{"compound": "CdPb2SeTe2", "space_group": "C2/m", "method": "TM", "theoretical direct band gap [eV]": 0.849}
{"compound": "Bi2OS2", "space_group": "C2/m", "system": "freestanding sheet, 2-layer slab", "method": "HISS+SOC", "theoretical direct band gap [eV]": 2.271, "reciprocal of the direction-averaged inverse hole effective mass [m₀]": 1.489, "measured": "Bi2OS2 (P4/nmm): optical gap 0.99 eV (from a Tauc plot that assumes a direct transition, at an unstated temperature, by diffuse reflectance, on a powder)"}